Computed values

Formula & Space group & System & Theory & Computed band gap [eV] & observed \\
\hline
LiCu2TaSe2S2 & P2 & - & evGW@r2SCAN & 3.14 & - \\
Ti2CSb & R-3m, No. 166 & (11-20) surface, slab thickness = 6.4 Å & LDA (VWN) & 0.00 & - \\
sodium rhodium selenide NaRhSe2 & R-3m, No. 166 & - & DSH & 1.72 & - \\
NaAsS2 & C2/c, No. 15 & (001) surface, slab thickness = 5.5 Å & HSE06 & 2.05 & bulk NaAsS2 (P21/c): band gap 2.23 eV \\
Mg2SeTe & P4/mmm, No. 123 & (110) surface, slab thickness = 11.4 Å & PBEsol & 1.15 & - \\
CsCl2 & C2/m & (010) surface, 11.8 Å film & HLE16 & 1.34 & - \\
Sn2SiGe3Se12 & P1 & - & M06-SX & 2.50 & - \\
Y2Ag2ZrTiS8 & C2/m & - & HSE06 & 1.14 & - \\
KTe (dipotassium ditelluride) & P63/mmc, No. 194 & - & HSE12 & 1.76 & - \\
magnesium nickel silicide MgNiSi & P4/nmm, No. 129 & (100) surface, slab thickness = 7.7 Å & LDA & 0.00 & - \\
ZrGa2Al3 & C2/c & (001) surface, 3.9 Å film & HSE06 & 0.00 & - \\
Y-Ag-In compound Y4AgIn & P4/mmm, No. 123 & (110) surface, slab thickness = 5.0 Å & HISS & 0.00 & - \\
Sr2ZnPAs & P21/m, No. 11 & - & r2SCAN & 0.86 & - \\
Zr-Ag compound ZrAg4 & - & film with its surfaces parallel to the (001) planes, ≈14-Å-thick layer, film plane {110} in the underlying cubic frame, outermost Ag exchanged for Cu & HSE12+SOC & 0.00 & - \\
Ag-In compound Ag2In & Pnma, No. 62 & - & HISS & 0.00 & - \\
Cu4La3SbO4S2Se2 & I4mm, No. 107 & - & vdW-DF-cx & 1.51 & - \\